Compound	Symmetry	Case	Functional	Remark	Result	expt.
PbCd2SSe2	P-3m1, no. 164	-	GGA-PBE	without LO-TO splitting	highest zone-center phonon frequency 201 cm⁻¹	-
PbO	-	sheet, -3% uniaxial strain in its plane, at right angles to a shortest lattice vector	GGA-PBEsol	-	theoretical band gap 2.66 eV	-
EuCo4C	P6/mmm, no. 191	-	PBE+U	-	formation energy 0.07 eV per atom	-
Ta2O5	Cmmm, no. 65	-	LDA	-	volume 13.4 Å³ per atom	Ta2O5 (Pmmm): volume = 12.73 Å³/atom (diffraction)
MnCo2	P-3m1	-	GGA-PBEsol	-	volume 10.0 Å³ per atom	-
ordered CdS0.2Se0.4Te0.4	R3m, no. 160	-4.5% biaxial strain in the (0001) plane	GGA-PBEsol	-	theoretical band gap 0.00 eV	-
rhombohedral Sb2Se3	R-3m, no. 166	-	SevenNet-0+D3(BJ) (machine-learned potential)	-	bulk modulus 44 GPa	Sb2Se3 (Pnma): bulk modulus = 30 GPa (powder, pressure-volume equation of state)
Co5Pt3SiGe3	P3m1, no. 156	-	LDA	doubtful: it includes the strain energy of another functional's geometry	formation energy -0.29 eV per atom	-
NbW3	Ama2, no. 40	-	r²SCAN	-	formation energy 0.08 eV per atom	-
2H-WSe2	P63/mmc, no. 194	-	GFN1-xTB (tight binding)	without LO-TO splitting	highest zone-center phonon frequency 311 cm⁻¹	highest zone-centre phonon = 310 cm⁻¹ (resonant Raman scattering)
InGaTe2	P-6m2	-	PET-OMat-S+D3(BJ) (machine-learned potential)	-	lowest optical phonon at the zone centre (negative if imaginary) 19.36 cm⁻¹	-
FeB-type TiSi	Pnma	-0.75% uniaxial strain along [001]	GGA-PBE	-	theoretical band gap 0.00 eV	unstrained TiSi (Pnma): band gap = 0 eV (metallic, no gap)